{"formula": "Ti₃Mo₃B₄", "sg": "Amm2", "xc": "r²SCAN", "volume per atom [Å^3/atom]": 11}
{"formula": "MnPd5S", "sg": "P4/mmm", "xc": "r²SCAN", "net magnetization [μB per atom]": 0.0}
{"formula": "δ′-SrSiO₃", "xc": "r²SCAN+rVV10", "enthalpy of formation [eV per atom]": -3.3, "observed": "SrSiO3 (C2/c): formation enthalpy = -1633.9 kJ/mol (298 K)"}
{"formula": "La₁₇LuBi₆O₃₆", "sg": "P1", "xc": "r²SCANh", "calculated E_gap with SO coupling [eV]": 3.43, "crystal density [g/cm3]": 6.77, "energy relative to the most stable decomposition products [meV atom⁻¹]": 72}
{"formula": "Pt2Ag3", "sg": "R-3m", "xc": "r²SCAN", "K0 [GPa]": 165}
{"formula": "Ca₄Al₂Si₂O₁₁", "sg": "C2", "xc": "PBE0", "calculated direct band gap [eV]": 7.35, "crystal density [g/cm3]": 3.62, "energy relative to the most stable decomposition products [meV atom⁻¹]": 54}
{"formula": "(101̄4) ordered Ta₀.₅Nb₀.₅C surface", "sg": "R3̄m", "xc": "r²SCAN", "remark": "on (10−14), with the saddle 0.03 eV below the gas", "energy barrier for dissociating gaseous H₂O on the surface (r²SCAN) [eV]": 0.00}
{"formula": "YAl", "sg": "Cmcm", "xc": "r²SCAN+rVV10", "volume per atom [Å^3/atom]": 25}
{"formula": "TiGe₂O₆", "sg": "P4₂/mnm", "xc": "HSE", "calculated E_gap [eV]": 3.3}
{"formula": "orthorhombic ZnGeN₂", "sg": "Pna2₁", "case": "magnesium at an interstitial site (Mgᵢ)", "xc": "the study of a defect (r²SCAN, against HSE06's band edges)", "mid-gap defect formation energy in the most favourable chemical-potential limit [eV]": 3.24, "interstitial E_f at EF = Eg/2 (elemental chemical potential) [eV]": 1.65}
{"formula": "BiAsSe₃", "sg": "Pnma", "xc": "HSE", "calculated direct band gap [eV]": 1.56, "calculated E_gap with SO coupling [eV]": 1.10}
{"formula": "RbScO₂", "sg": "P6₃/mmc", "xc": "r²SCAN", "vertical energy gap from the conduction band edge to the next band up [eV]": 0.74, "closest approach in energy of the top valence band to the next lower band around the VBM [eV]": 0.00, "mh* along the lightest direction [m_e]": 3.13, "mh* along the heaviest direction [m_e]": 3.17, "splitting between the spin-up and spin-down valence band maxima [eV]": 0.00, "VB1–VB2 splitting at the VBM [eV]": 0.01}
{"formula": "RbAlSi3O8", "sg": "P-1", "xc": "r²SCAN+rVV10", "net magnetization [μB per atom]": 0.0}
{"formula": "Er2Sn2O7", "sg": "Fd-3m", "xc": "r²SCAN+rVV10", "volume per atom [Å^3/atom]": 12}
{"formula": "Bi₄O₇", "sg": "P1̄", "xc": "HSE", "enthalpy of formation [eV per atom]": -1.0}
{"formula": "BSb", "sg": "F-43m", "xc": "r²SCAN", "volume per atom [Å^3/atom]": 18}
{"formula": "Hf₂Ti₃Ge₃", "sg": "P6₃/mcm", "xc": "r²SCAN", "shear modulus μ [GPa]": 76, "Young's modulus (Y) [GPa]": 191}
{"formula": "KCu₄Sb₂", "sg": "R3̄m", "xc": "r²SCAN", "enthalpy of formation [eV per atom]": -0.2}
{"formula": "HfAu₂", "sg": "I4/mmm", "xc": "GGA-PBEsol", "shear modulus μ [GPa]": 41, "Young's modulus (Y) [GPa]": 115}
{"formula": "Zr₃AlC₂", "sg": "P3̄m1", "xc": "r²SCAN+rVV10", "enthalpy of formation [eV per atom]": -0.9}
{"formula": "La₃YCu₂₈O₄₈", "sg": "Fm3̄", "xc": "r²SCAN+U", "enthalpy of formation [eV per atom]": -1.0}
{"formula": "CaY₂Ge₄O₁₂", "sg": "P4/nbm", "xc": "HSE", "calculated E_gap [eV]": 5.3}
{"formula": "Fe(SCN)2", "sg": "C2/m", "xc": "HSE", "calculated E_gap [eV]": 2.9, "observed": "band gap = 3.2 eV (powder, diffuse reflectance)"}
{"formula": "Ag₁₆ScGa₁₅Se₂₄S₈", "sg": "P1", "xc": "HSE", "volume per atom [Å^3/atom]": 24}
{"formula": "Hf₄C₃", "sg": "C2/c", "xc": "r²SCAN", "shear modulus μ [GPa]": 145, "Young's modulus (Y) [GPa]": 348}
{"formula": "MgPd₂Sn₂", "sg": "Pmmn", "xc": "r²SCAN", "volume per atom [Å^3/atom]": 20}
{"formula": "Ni3Si4", "sg": "C2/m", "case": "(20-1) surface", "xc": "r²SCAN", "remark": "on (20−1), nearest to Si", "r2SCAN H₂S* dissociation barrier [eV]": 0.18, "transition-state energy ETS for dissociative adsorption of H₂S (r²SCAN) [eV]": -0.109}
{"formula": "(112̄6) Zr₂Ti₃Os surface", "sg": "R3̄m", "xc": "r²SCAN", "γ_surf [J/m2]": 2.2}
{"formula": "antiperovskite Mn₃ZnN", "sg": "Pm3̄m", "xc": "r²SCAN", "volume per atom [Å^3/atom]": 12, "observed": "volume = 11.88 Å³/atom (diffraction)"}
{"formula": "CuPdTe₄", "sg": "P2/m", "xc": "r²SCAN", "shear modulus μ [GPa]": 25, "Young's modulus (Y) [GPa]": 66}
{"formula": "MnP-type PdSi", "sg": "Pnma", "xc": "r²SCAN", "formation energy of the most stable exchange antisite pair [eV]": 1.82}
{"formula": "Y₂Ni₁₂Si₇", "sg": "P6̄", "xc": "r²SCAN", "volume per atom [Å^3/atom]": 13}